Calculated properties

formula; space group; case; experimental value; method; remark; result
4H-GaSe; -; nanosheet, 1 ML; GaSe (P63mc): band gap 3.5 eV (film, 1 layer, 77 K, scanning tunnelling spectroscopy); HSE06@PBE; -; computed direct band gap 2.943 eV
monoclinic ordered Pt₂Ge₀.₅Si₀.₅; C2/m, #12; neutral Pt-on-Si antisite defect, relative to the pure elements, supercell of 24 atoms; -; vdW-DF-C09; doubtful: it includes the strain energy of another functional's geometry; formation enthalpy 3.9 eV